r2SCAN+rVV10 run on MoSiC2 (space group R3m, rhombohedral) finished: calculated band gap = 0.00 eV
HSE03 run on Zn3PbSn2P6 (space group P-4m2, tetragonal) finished: calculated band gap = 0.68 eV
rSCAN run on MgCdZnO3 (space group P3m1), -3% biaxial strain in the (0001) plane finished: calculated band gap = 1.68 eV
HSE06@PBE run on W3MoSe8 (space group P-6m2, hexagonal), on the lattice of W3MoS8 finished: calculated band gap = 0.98 eV
HSE06@PBE run on CdHfP2 (space group R3m, rhombohedral), at 1 GPa finished: calculated band gap = 1.28 eV
GW (G0W0 from PBE) run on TiPtS4 (space group P2/m, monoclinic) finished: calculated band gap = 1.01 eV
HSE06@PBE run on Cd3HgS2Se2 (space group Pmm2) finished: calculated band gap = 1.08 eV
WC run on PbZrO3 (space group P4mm, tetragonal), on the lattice of PbTiO3 finished: calculated band gap = 2.16 eV
HSE06@PBE run on Ge2Si (space group C2/m, monoclinic), at 4 GPa finished: calculated band gap = 1.01 eV
GW (G0W0 from LDA) run on WS2 (space group P6_3/mmc, hexagonal), +3% biaxial strain in the (0001) plane, other dimensions held finished: calculated band gap = 1.16 eV [experiment: unstrained WS2 (2H, P63/mmc): band gap = 1.35 eV]
PBE0@PBE run on CaC2-type BaO2 finished: calculated band gap = 4.75 eV
DFT-LDA run on Pt4GeSi (space group Pmc21) finished: calculated band gap = 0.00 eV
DFT (PBE) run on GeSi11 (space group Cm, monoclinic) finished: calculated band gap = 0.58 eV
MS2 run on Hf3Nb3C4 (space group P3m1) finished: calculated band gap = 0.00 eV
DFT-LDA run on Zn2SeTe (space group P1, triclinic) finished: calculated band gap = 0.89 eV [experiment: ZnSe0.5Te0.5 (alloy, F-43m): band gap = 2.12 eV]
LAK run on MgScAlO4 (space group R3m, rhombohedral), +1.6% uniaxial strain along [11-20], other dimensions held finished: calculated band gap = 5.18 eV
DFT (PBEsol) run on Cs4MgAs2Cl12 (space group R-3m, rhombohedral), +1% biaxial strain in the (10-10) plane finished: calculated band gap = 3.11 eV
HSE03 run on ZrTe2 (space group P6_3/mmc, hexagonal) finished: calculated band gap = 0.00 eV
r2SCAN meta-GGA run on La2Mn3AuSi4 (space group P-4m2, tetragonal), +1.5% biaxial strain in the (001) plane finished: calculated band gap = 0.00 eV
GW (G0W0 from PBE) run on SnGe3Se2S2 (space group Pm), +3% biaxial strain in the (001) plane finished: calculated band gap = 1.36 eV
rev-vdW-DF2 run on PbS (space group Immm), on the lattice of SnS finished: calculated band gap = 0.00 eV [experiment: unstrained PbS (cubic, Fm-3m): band gap = 0.41 eV (298 K)]
DFT (PBE) run on SnSi3CGe3 (space group Amm2, orthorhombic), +1% uniaxial strain along [010] finished: calculated band gap = 0.00 eV
SCAN run on PbSi5Ge6 (space group P3m1, trigonal), +3% uniaxial strain along [0001] finished: calculated band gap = 0.00 eV
HSE06 hybrid DFT run on Cr3Se4 (space group C2/m), spins ferromagnetic finished: calculated band gap = 0.00 eV